DFT results

Pb4Sn3S6Se (Cm) (uniaxial [010] strain of -2%) was studied in SG4, where its volume equals 24.8 Å³/atom.

Within PBEsol, Au8SiGe3S12 (P1) is found to have a volume of 22.9 Å³/atom.

Within PET-MAD-S 1.6+D3(BJ) (machine-learned potential), NaBiS2 (Pmmn) is found to have a volume of 23.3 Å³/atom.

hexagonal ZnIn2S4 (P-3m1) was studied in HSE06+D3, where its volume equals 23.5 Å³/atom. Experimentally, it has a volume of 22.63 Å³/atom (diffraction).